Computed values

| compound | symmetry | case | expt. | theory | result |
|---|---|---|---|---|---|
| Pb₅S₂Se₂Te | #160 | +1% strain applied along the [0001] axis | - | r²SCAN+rVV10 | calculated direct gap Eg,dir 0.662 eV |
| MgCd2S2Se | Imm2 | - | - | r²SCAN+rVV10 | calculated direct gap Eg,dir 1.900 eV |
| Sr₂ScO₃Cl | #129 | +3% strain applied along the [110] axis | - | r²SCANh | calculated direct gap Eg,dir 5.511 eV |
| ScInSe₂ | #194 | -2% isotropic strain within the (0001) plane | - | r²SCAN-L | calculated direct gap Eg,dir 1.231 eV |
| In₂SbGaAlAs₅ | #8 | +1.5% strain applied along the [001] axis | - | BEEF-vdW | calculated direct gap Eg,dir 0.635 eV |
| Y2O2ClI | P4mm | on the lattice of La2O2ClI | - | HSE | calculated direct gap Eg,dir 4.592 eV |
| Sr₂CaTe₃ | #164 | - | - | r²SCAN | calculated direct gap Eg,dir 2.923 eV |
| Rb₂SeCl₆ | #225 | - | - | DD-PBE0 | calculated direct gap Eg,dir 4.467 eV |
| B₂NAs | #115 | - | - | ωB97X | calculated direct gap Eg,dir 5.618 eV |
| hafnium diselenide | #62 | - | HfSe2 (1T, P-3m1): smallest direct gap = 2.02 eV (reflectivity) | HSE | calculated direct gap Eg,dir 0.840 eV |
| orthorhombic cadmium orthostannate | - | - | - | B1WC | calculated direct gap Eg,dir 1.869 eV |
| In₈P₃As₄Sb | #6 | - | - | HSE | calculated direct gap Eg,dir 0.341 eV; reciprocal of the direction-averaged inverse hole effective mass 0.104 m₀ |